With r²SCAN, we obtain for AlTaCN (P3m1) a calculated electronic band gap of 0.00 eV.

Calculations on tetragonal Al3P2Sb (I-4m2) (+1.6% biaxial strain in the (001) plane) with RPBE yield a calculated electronic band gap of 1.13 eV.

With GW (G₀W₀@PBE), we obtain for α-LiAlO2 (R-3m) (at 4.5 GPa) a calculated electronic band gap of 9.60 eV.

With DFT-LDA, we obtain for CaAl2Si2-type Cd2BaAs2 a calculated electronic band gap of 0.24 eV. As measured, it has a band gap of 0.73 eV (powder, photoluminescence).

With HSE06@PBE, we obtain for LuBi2O4I (P4/mmm) a calculated electronic band gap of 2.38 eV.

With HSE, we obtain for tetragonal K2HI (P4/mmm) a calculated electronic band gap of 3.88 eV.

Calculations on rhombohedral NaHF2 (R-3m) with HSE06@PBE yield a calculated electronic band gap of 9.15 eV.

Calculations on cubic BP (+1.2% biaxial strain in the (001) plane) with GW (G₀W₀@PBE) yield a calculated electronic band gap of 1.69 eV. Experimentally, unstrained BP (adamantine, F-43m) has a band gap of 2.0 eV (300 K).